DFT results

| formula | space group | system | theory | remark | result | experimental value |
|---|---|---|---|---|---|---|
| Cs2LiGaHF5 | Cm | - | PET-MAD-S 1.6 (machine-learned potential) | - | VRH shear modulus G 11.96 GPa; modulus of elasticity (Hill average) 31.13 GPa; highest phonon frequency at q = 0 for the cell used in the calculation 1685 cm^-1; E_mix (ref. Cs2LiGaF6 and Cs2LiGaH6, both P-3m1) -13.67 meV atom⁻¹; Poisson's ratio (Voigt–Reuss–Hill average) 0.301; polycrystalline longitudinal sound velocity 3.125 km s⁻¹ | - |
| monoclinic SnPbO2Cl2 | Pc | free-standing 2D crystal, 1 layer | rev-vdW-DF2 | - | cleaving energy 0.2 J/m² | - |
| monoclinic Sb4SeTe5 | C2/m | - | PET-OMat-S+D3(BJ) (machine-learned potential) | - | VRH shear modulus G 16.08 GPa; modulus of elasticity (Hill average) 41.24 GPa; Poisson's ratio (Voigt–Reuss–Hill average) 0.282 | - |
| HfPtSi2 | Pmn21 | neutral Hf vacancy, 32-atom cell, from the pure elements | PET-MAD-S 1.6 (machine-learned potential) | - | ΔE_f 2.2 eV | - |
| trigonal Zn2SSe | P3m1 | V_{Zn}^{0} (site 4 of 6), 48-atom cell, from the pure elements | r2SCAN+rVV10 | doubtful | ΔE_f 4.0 eV | - |
| HfWSTe3 | - | V_{W}^{0} in a sheet, 36-atom cell | r²SCAN | doubtful | E_vac − E_F 5.0 eV | - |
| hafnium diselenide | - | P_{Se} in a sheet, under -0.8% of biaxial strain in its plane, 12.5% P | PBEsol | - | E_vac − E_F 5.9 eV | - |
| tetragonal BiPd2SrP(110) surface | I4mm | 4.4 Å film | optB88-vdW | doubtful: it includes the strain energy of another functional's geometry | surface energy 0.7 J/m² | - |
| orthorhombic Ta2HfC3(001) surface | Immm | 9.6 Å film | PBE | - | E_vac − E_F 4.3 eV | - |
| tetragonal CuLiBr2 | P-4m2 | free-standing 2D crystal, 1 layer | SevenNet-l3i5+D3(BJ) (machine-learned potential) | - | cleaving energy 0.3 J/m² | - |
| Cd2SeTe | P3m1 | (11-20) surface, 9.1 Å film | optB88-vdW | - | valence band maximum below the vacuum level 5.7 eV | - |
| rhombohedral GaInPSb(11-20) surface | R3m | 8.6 Å film | PBE | - | electron affinity (EA) 4.0 eV | - |
| GaBAl6N8 | F-43m | - | PBE+D3(BJ) | - | electron band mass 0.44 m0 | - |
| orthorhombic NbHf2N3(001) surface | Immm | 9.5 Å film | PBEsol | - | electronic density of states near the Fermi level (within about 0.2 eV) 0.499 states/eV per atom | - |
| orthorhombic Si4C3Ge | Amm2 | Cu_{i}^{0}, 32-atom cell | PBEsol | - | electronic density of states near the Fermi level (within about 0.4 eV) 0.156 states/eV per atom | - |
| tetragonal Ni2FeMn | P4/mmm | - | PBE | - | unit-cell parameter a 2.627 Å; unit cell dimension c 6.866 Å | - |
| monoclinic MoTi(001) surface | P21/m | 10.1 Å film | PBE | - | E_vac − E_F 3.4 eV | - |
| SnSiS2Se2 | C2 | Ga substituting for Si, under +3% of biaxial strain in the (001) plane ({110} on the underlying tetragonal axes), 1 in 5 | PBEsol | - | unit-cell parameter a 8.009 Å; lattice parameter b 9.732 Å; unit cell dimension c 5.683 Å; average bond length at the dopant site (4 nearest neighbors) 2.342 Å; change in average atomic volume -0.342 % | - |
| triclinic Al3GaO6 | P1 | Si_{Al} (site 2 of 3), 1 in 9 | rSCAN | - | calculated largest spacing between adjacent energy levels near the Fermi level 3.756 eV; calculated HOMO-LUMO energy gap ΔE_HL 0.000 eV | Al3GaO6 (alloy, R-3c): band gap = 7.88 eV (film, XPS energy-loss onset) |
| Ga10P8SbAs | Pm | - | MACE-MPA-0 (machine-learned potential) | - | mean atomic volume 22 Å³/atom | - |
| Cu | Fm-3m | Co substituting for Cu, 1 in 27 | SevenNet-0 (machine-learned potential) | - | substitution energy 0.7 eV | - |
| rhombohedral CrCdTe2(010) surface | R3m | 6.7 Å film | PBEsol | - | mean distance to the closest neighbouring atom 2.661 Å; film thickness t from the outermost nuclear positions 5.167 Å; separation of the closest pair of atoms 2.615 Å | - |
| nickel monosilicide | - | slab model of the (001) surface, about 11 Å thick | PBEsol | - | E_vac − E_F 4.5 eV | - |
| BaHfO2 | R3m | - | MACE-MPA-0 (machine-learned potential) | - | lowest ω_opt(Γ) (< 0 if imaginary) -27.87 cm^-1 | - |
| orthorhombic TiHf2C3(010) surface | Cmmm | 6.8 Å film | PBE | - | E_vac − E_F 4.2 eV | - |
| L12 Fe3Ge | - | - | PBEsol | - | electronic density of states near the Fermi level (within about 0.2 eV) 0.752 states/eV per atom; spin polarization near E_F -62.54 %; highest spin magnetic moment among all atomic sites 2.103 μB | ordered moment = 2.2 μB (for Fe, magnetization and Mossbauer spectroscopy) |
| trigonal CdZn2Mg3S3Se3 | P31m | - | PBEsol | - | polycrystalline longitudinal sound velocity 4.697 km s⁻¹; polycrystalline shear wave velocity 2.242 km s⁻¹; θ_D from the mean sound velocity 262.4 K | - |
| rhombohedral Sb2SeTe2 | R3m | free-standing 2D crystal, 2 layers | PBE+D3(BJ) | doubtful | electron affinity (EA) 4.0 eV | - |
| orthorhombic strontium monosilicide | Cmcm | - | LDA | - | mean atomic volume 26 Å³/atom | volume = 27.64 Å³/atom (diffraction) |
| zinc-blende CdS | F-43m | (110) surface, 8.3 Å film | HSEsol | - | valence band maximum below the vacuum level 6.7 eV | CdS (phase not stated): ionisation energy = 6.7 eV (single crystal, (110) face, 1x1 surface) |
| orthorhombic Sr2Li2CTe(100) surface | Pmn21 | 8.2 Å film | HSE06@PBE | - | electron affinity (EA) 2.1 eV | - |
| monoclinic Sb2InGaSe4Te2 | Cm | - | PBE+D3(BJ) | - | mean atomic volume 26 Å³/atom | - |